{"formula": "Sc₂AlN₃", "sg": "Immm", "case": "-3% equibiaxial strain in (001)", "xc": "DFT (PBEsol)", "remark": "without LO-TO splitting", "highest zone-center phonon frequency [cm-1]": 651}
{"formula": "cubic BaTiO3", "sg": "Pm-3m", "case": "-4.5% biaxial strain in the (001) plane, other dimensions held", "measured": "unstrained BaTiO3 (tetragonal perovskite, P4mm): highest zone-centre phonon = 520 cm⁻¹ (powder, 300 K, Raman spectroscopy)", "xc": "rigid-ion Morse (force field)", "remark": "without LO-TO splitting", "highest zone-center phonon frequency [cm-1]": 753}
{"formula": "Zn3SiSe", "sg": "P3m1", "xc": "MACE-MPA-0 (machine-learned potential)", "remark": "without LO-TO splitting", "highest zone-center phonon frequency [cm-1]": 259}
{"formula": "CoRu", "sg": "Pm3̄m", "case": "using the CoFe cell parameters", "xc": "DFT (PBEsol)", "remark": "without LO-TO splitting", "highest zone-center phonon frequency [cm-1]": 271}
{"formula": "Mg₂AsCl", "sg": "P3m1", "case": "(0001) in-plane biaxial strain of +2.4%, no out-of-plane cell relaxation", "xc": "DFT (PBEsol)", "remark": "without LO-TO splitting", "highest zone-center phonon frequency [cm-1]": 320}
{"formula": "IGZO", "sg": "R3m", "case": "+1.2% equibiaxial strain in (0001)", "xc": "DFT (PBEsol)", "remark": "without LO-TO splitting", "highest zone-center phonon frequency [cm-1]": 624}
{"formula": "ferruccite (NaBF4)", "sg": "Cmcm", "case": "+2% biaxial strain in the (001) plane, other dimensions held", "xc": "DFT (PBE)", "remark": "without LO-TO splitting", "highest zone-center phonon frequency [cm-1]": 1046}
{"formula": "Cd₂AsCl", "sg": "P3m1", "case": "under uniaxial strain of +2% in the [0001] direction, other dimensions fixed", "xc": "PW91", "remark": "without LO-TO splitting", "highest zone-center phonon frequency [cm-1]": 201}
{"formula": "SnPbSeTe", "sg": "R3m", "xc": "rVV10", "remark": "without LO-TO splitting", "highest zone-center phonon frequency [cm-1]": 120}
{"formula": "Co₃Cu₃Sn₂", "sg": "R3m", "xc": "PET-OMat-S (machine-learned potential)", "remark": "without LO-TO splitting", "highest zone-center phonon frequency [cm-1]": 225}
{"formula": "ScGaAlN₃", "sg": "P3m1", "xc": "DFT (PBE)", "remark": "without LO-TO splitting", "highest zone-center phonon frequency [cm-1]": 685}
{"formula": "ZnTiCl₆", "sg": "R3̄", "xc": "PET-MAD-S 1.6 (machine-learned potential)", "remark": "without LO-TO splitting", "highest zone-center phonon frequency [cm-1]": 338}
{"formula": "Cd₂STe", "sg": "P3m1", "case": "+0.75% equibiaxial strain in (0001)", "xc": "Stillinger-Weber (force field)", "remark": "without LO-TO splitting", "highest zone-center phonon frequency [cm-1]": 344}
{"formula": "InC", "sg": "P6₃mc", "xc": "DFT-LDA", "remark": "without LO-TO splitting", "highest zone-center phonon frequency [cm-1]": 583}
{"formula": "tetragonal cesium superoxide", "sg": "I4/mmm", "case": "-2.4% equibiaxial strain in (001)", "measured": "unstrained CsO2 (I4/mmm): highest zone-centre phonon = 1137 cm⁻¹ (300 K, Raman)", "xc": "DFT-LDA", "remark": "without LO-TO splitting", "highest zone-center phonon frequency [cm-1]": 1202}
{"formula": "Sc₂Sb₂Se₃Te₃", "sg": "Cm", "xc": "SevenNet-0+D3(BJ) (machine-learned potential)", "remark": "without LO-TO splitting", "highest zone-center phonon frequency [cm-1]": 226}